First-principles data

Q: What does r²SCAN give for orthorhombic BiInOTe [Cmme, No. 67] (at 1.5 GPa)?
A: The average volume per atom is 23.9 A^3/atom.

Q: What does rVV10 give for orthorhombic lead(II) oxide (PbO) [Pnma, No. 62]?
A: The average volume per atom is 19.5 A^3/atom.
When PbO (P4/nmm) is measured, the volume is 19.84 Å³/atom (diffraction).

Task: estimate the BEEF-vdW result for SrYZn [I4/mmm].
Answer: average volume per atom 32.8 A^3/atom

Q: What does r²SCAN give for tetragonal intermetallic CuAl5 [P4/mmm, No. 123]?
A: The average volume per atom is 15.0 A^3/atom.

Q: What does r²SCAN give for rhombohedral rubidium potassium lanthanum bromide RbK2LaBr6 [R3, No. 146] ((0001) in-plane biaxial strain of -0.5%)?
A: The average volume per atom is 41.6 A^3/atom.

Q: What does PET-OMat-S (machine-learned potential) give for tetragonal ordered MgS0.5Se0.5 [I-42d, No. 122]?
A: The average volume per atom is 25.0 A^3/atom.

Q: What does PET-MAD-S 1.6 (machine-learned potential) give for tetragonal tantalum tungsten vanadium germanide TaWV2Ge2 [P4mm, No. 99]?
A: The average volume per atom is 14.7 A^3/atom.

Task: estimate the rVV10 result for monoclinic Sn2ZrS2Se4 [C2/m, No. 12].
Answer: average volume per atom 25.8 A^3/atom

Q: What does rigid-ion Morse (force field) give for Ba2Sc2O5 [P4/mmm]?
A: The average volume per atom is 15.9 A^3/atom.

Q: What does PET-OMat-S (machine-learned potential) give for InAl3As3Bi [P3m1]?
A: The average volume per atom is 27.3 A^3/atom.

Q: What does PET-OMat-S (machine-learned potential) give for orthorhombic CdMg2Se2Te [Cmc21, No. 36] (uniaxially strained by -1% along [100])?
A: The average volume per atom is 29.9 A^3/atom.

Task: estimate the LDA result for monoclinic strontium calcium platinum silicide Sr2CaPt3Si6 [C2/m, No. 12].
Answer: average volume per atom 19.3 A^3/atom

Task: estimate the r²SCAN result for orthorhombic intermetallic NbW2Mo3 [Amm2, No. 38].
Answer: average volume per atom 16.1 A^3/atom

Q: What does HSE06 give for tetragonal copper cobalt iodide Cu2CoI4 [I-42m, No. 121]?
A: The average volume per atom is 32.4 A^3/atom.

Task: estimate the PET-MAD-S 1.6 (machine-learned potential) result for cubic ordered Ba0.25Sr0.75O [Pm-3m, No. 221].
Answer: average volume per atom 18.3 A^3/atom

Q: What does HSE06 give for h-BN-type magnesium oxide?
A: The average volume per atom is 11.0 A^3/atom.
Measurements on MgO (Fm-3m) find a volume of 9.33 Å³/atom (diffraction).

Task: estimate the r2SCAN+D3(BJ) result for monoclinic BiMg4SbN6 [Cm, No. 8].
Answer: average volume per atom 13.8 A^3/atom

Task: estimate the r²SCAN result for tetragonal intermetallic Zr4PtAg [P4/mmm, No. 123].
Answer: average volume per atom 20.7 A^3/atom

Task: estimate the HSE12 result for orthorhombic intermetallic TaCo2 [Cmmm, No. 65].
Answer: average volume per atom 12.3 A^3/atom
Measurements on TaCo2 (Fd-3m) find a volume of 12.59 Å³/atom (diffraction).

Q: What does MACE-MPA-0 (machine-learned potential) give for rhombohedral SrCs2S2O8 [R-3m, No. 166]?
A: The average volume per atom is 17.3 A^3/atom.

Task: estimate the PET-OMat-S (machine-learned potential) result for tetragonal yttrium silver silicide YAg2Si2 [I4/mmm, No. 139].
Answer: average volume per atom 18.6 A^3/atom

Task: estimate the HSE12s result for hexagonal intermetallic BaNi3Li2 [P6/mmm, No. 191].
Answer: average volume per atom 15.7 A^3/atom

Q: What does HSE06 give for orthorhombic GaIn5P4Sb2 [C222, No. 21]?
A: The average volume per atom is 27.5 A^3/atom.

Task: estimate the r²SCAN result for orthorhombic ordered Cd0.5Zn0.5S0.75Se0.25 [Cmm2, No. 35].
Answer: average volume per atom 23.1 A^3/atom